Computed values

With PET-OMat-S (machine-learned potential), we obtain for AgAlSe2 (space group P3m1) (-0.5% biaxial strain in the (0001) plane) a volume per atom of 21.8 A^3/atom. As measured, unstrained AgAlSe2 (I-42d) has a volume of 23.83 Å³/atom (diffraction).
Calculations on Al3BN4 (space group P-43m) (biaxially strained by +1% in the (110) plane) with LDA yield a volume per atom of 9.2 A^3/atom.
Calculations on BaSrCdTeO6 (space group Cm) with r²SCAN yield a volume per atom of 14.3 A^3/atom.
Calculations on Ag2GeS2Te (space group Cmc21) with HSE06 yield a volume per atom of 25.5 A^3/atom.
With PBEsol, we obtain for VNb2Pt (space group P42/mmc) a volume per atom of 15.9 A^3/atom.
Calculations on the calcium zirconium nitride CaZrN2 (space group R-3m) (at p = 1.5 GPa) with PET-OMat-S (machine-learned potential) yield a volume per atom of 13.3 A^3/atom.
With LDA, we obtain for In2GaAl2Sb5 (space group Imm2) a volume per atom of 30.4 A^3/atom.
With HSE06, we obtain for PtNiCu6 (space group P4/mmm) a volume per atom of 12.2 A^3/atom.
With PBEsol, we obtain for the cesium lithium magnesium sulfide CsLiMgS2 (space group I-4m2) a volume per atom of 24.1 A^3/atom.
Calculations on VCuN (space group P4/nmm) (at 12 GPa) with PBEsol yield a volume per atom of 9.5 A^3/atom.
Calculations on ordered Ge0.625Si0.375 (space group R3m) with HISS yield a volume per atom of 21.4 A^3/atom.
Calculations on ordered Cd0.5Zn0.5S (space group Pmn21) with PET-MAD-S 1.6 (machine-learned potential) yield a volume per atom of 22.3 A^3/atom.
Calculations on Zr6Ge2Al (space group P-62m) with SCAN yield a volume per atom of 20.5 A^3/atom.
Calculations on ordered In0.2Al0.8P (space group Imm2) with PBEsol yield a volume per atom of 21.3 A^3/atom.
With optB88-vdW+U, we obtain for Cd3S2Te (space group P3m1) a volume per atom of 28.9 A^3/atom.
Calculations on ZrSiO4 (space group I41/amd) (biaxially strained by +1% in the (110) plane) with r2SCAN-L yield a volume per atom of 11.1 A^3/atom. In experiments on unstrained ZrSiO4 (I41/amd), the volume is 10.86 Å³/atom (diffraction).